First-principles data

Cs2Ni3Se4 in Fmmm was studied in r2SCAN meta-GGA (remark: without LO-TO splitting), where its highest Γ-point phonon frequency equals 297 cm⁻¹. Within r2SCAN meta-GGA, B2 SeTh is found to have a mean atomic volume of 24.6 Å^3/atom. Measurements on SeTh (Fm-3m) find a volume of 25.35 Å³/atom (diffraction). Within r2SCAN+rVV10, CaCuF4 in I4/mcm is found to have a density of 4.05 g/cm^3, an E_hull (compound itself excluded from the hull) of -14 meV atom⁻¹ and an atomisation energy per atom of 4.74 eV atom⁻¹. PdP4S5 in P42/mnm was studied in r2SCAN+rVV10, where its net magnetic moment μ equals 0.00 μ_B/atom. GeK4O4 in I-42m was studied in r2SCAN meta-GGA, where its density equals 2.24 g/cm^3, its E_hull (compound itself excluded from the hull) equals 99 meV atom⁻¹ and its atomisation energy per atom equals 3.79 eV atom⁻¹. Within PBEsol, Reuss's bound at 300 K, Al2Si2Y in P-3m1 is found to have a PBEsol Reuss bulk modulus KR at 300 K of 79.8 GPa. Within r2SCAN meta-GGA, Rh4Ti3 in R-3 is found to have a net magnetic moment μ of 0.00 μ_B/atom. Within r2SCAN meta-GGA, LaTl2Zn2 in I4/mmm is found to have a calculated E_gap of 0.00 eV. GeMnNb in Pnma was studied in r2SCAN, from the Fermi surface, where its direction-averaged plasma frequency equals 2.59 eV. PdAg2S in Cmcm was studied in HSE06 hybrid DFT, where its calculated E_gap equals 0.00 eV. AuK2Sb in Cmcm was studied in DFT (PBEsol), where its formation energy from the elements equals -0.47 eV atom⁻¹. CsF2O2Ta in P4/mmm (temperature: 300) was studied in self-consistent phonons (a learned potential corrected by r2SCAN, on DFT's structure as the potential relaxed it when warm), where its static ω_min in the supercell (SCPH, r2SCAN-corrected ML potential, T = 300 K) equals -22 cm⁻¹, its SCPH static frequency of the lowest cell-doubling phonon at 300 K with an r2SCAN-corrected MLIP equals -22 cm⁻¹, its static SCPH frequency of the lowest zone-center optical mode at 300 K using an r2SCAN-corrected MLIP equals 55 cm⁻¹, its static frequency of the lowest zone-center optical phonon, if polar, at 300 K (SCPH, r2SCAN-corrected potential) equals 55 cm⁻¹, its anharmonicity measure σ at 300 K from SCPH with an r2SCAN-corrected potential equals 0.36 and its mean atomic volume at 300 K by SCPH with an r²SCAN-corrected machine-learned force field equals 17.12 Å^3/atom. LuRuSc2 in I-42m was studied in r2SCAN meta-GGA, where its Fermi velocity equals 1.69 10⁵ m/s. Within r2SCAN meta-GGA, Be8Cu3Mo in P3m1 is found to have a net magnetic moment μ of 0.00 μ_B/atom. AuRbTe in Cmcm was studied in r2SCAN+rVV10, where its net magnetic moment μ equals 0.00 μ_B/atom. Ca2NPSr in Cc was studied in r2SCAN meta-GGA, where its net magnetic moment μ equals 0.00 μ_B/atom. Ba4S5Tl in I4/m was studied in time-dependent LDA, where its energy of the dominant peak in the electron energy-loss spectrum from time-dependent DFT equals 23.9 eV. monoclinic Cd3O6Te was studied in r2SCAN meta-GGA, where its density equals 7.42 g/cm^3 and its atomisation energy per atom equals 3.56 eV atom⁻¹. Within r2SCAN+rVV10 with independent particles and HSE06's gap, HfK4Te4 in Pnma is found to have an electronic contribution to the relative permittivity at the independent-particle level of 4.42, a reciprocal dispersive power of 8.4, a difference in optical absorption threshold between polarizations of 0.08 eV and an abs. coeff. (589 nm) of 0.00 per μm. Within r2SCAN+rVV10, zeta-O5V2 is found to have a density of 3.54 g/cm^3, an E_hull (compound itself excluded from the hull) of 32 meV atom⁻¹ and an atomisation energy per atom of 5.92 eV atom⁻¹. As measured, O5V2 (orthorhombic, Pmmn) has a density of 3.35 g/cm³ and a cohesive energy of 3802 kJ/mol (atomization energy at 0 K). Within r2SCAN meta-GGA, Ga in Imma is found to have a density of 6.10 g/cm^3, an atomisation energy per atom of 2.72 eV atom⁻¹ and a DOS at the Fermi level of 0.27 per eV per atom. Experimentally, Ga (Cmce) has a cohesive energy of 277 kJ/mol (atomisation enthalpy). Experimentally, Ga (face-centred orthorhombic, Cmce) has a density of 5.91 g/cm³ (293 K). SeTl in R-3m was studied in r2SCAN with the coupling to phonons, where its linear specific heat coefficient at the r2SCAN level equals 1.04 mJ/(mol K²). Within r2SCAN meta-GGA, BiO6Sr2V in Cmc2_1 is found to have a density of 5.33 g/cm^3 and an atomisation energy per atom of 5.42 eV atom⁻¹. Within r2SCAN meta-GGA, Ba2Ti2SiO8 in Pc is found to have a density of 4.29 g/cm^3, an E_hull (compound itself excluded from the hull) of 39 meV atom⁻¹ and an atomisation energy per atom of 6.45 eV atom⁻¹. Within r2SCAN meta-GGA, Rb2(IO3)(NO3) in Cm is found to have a density of 3.80 g/cm^3, an E_hull (compound itself excluded from the hull) of 21 meV atom⁻¹ and an atomisation energy per atom of 3.47 eV atom⁻¹. Within r2SCAN meta-GGA, Mo3P2Si in P-62m is found to have a net magnetic moment μ of 0.00 μ_B/atom. Within r2SCAN meta-GGA, AlNb3Zr2 in R-3m is found to have a mean atomic volume of 19.6 Å^3/atom. Within r2SCAN meta-GGA, Au2CaSb2Th in P-6m2 is found to have a density of 9.37 g/cm^3, an atomisation energy per atom of 4.23 eV atom⁻¹ and a DOS at the Fermi level of 0.124 per eV per atom. Within r2SCAN+rVV10, ISbZn2 in P-4m2 is found to have a mh* along the heaviest direction of 1.01 m₀, a VB1–VB2 splitting at the VBM of 0.00 eV, a minimum energy separation to the next conduction band for states near the CBM of 0.81 eV, a minimum energy spacing between the highest and second-highest valence bands near the band edge of 0.00 eV, a magnitude of the exchange splitting of the conduction band edge of 0.00 eV and an abs(Ev↑ − Ev↓) of 0.00 eV. Within r2SCAN+rVV10, Br6Ra2Sr in P-62m is found to have a frequency of the lowest-lying optical mode of 46 cm⁻¹ and a maximum vibrational wavenumber of 160 cm⁻¹. Be2Br6Mg in C2/m was studied in r2SCAN+rVV10, where its frequency of the lowest-lying optical mode equals 49 cm⁻¹, its top of the phonon spectrum at Γ with the LO–TO correction applied equals 587 cm⁻¹ and its summed width of the hyperbolic frequency windows equals 247 cm⁻¹. Within r2SCAN meta-GGA, Cu4LaNi in P-6m2 is found to have a net magnetic moment μ of 0.00 μ_B/atom.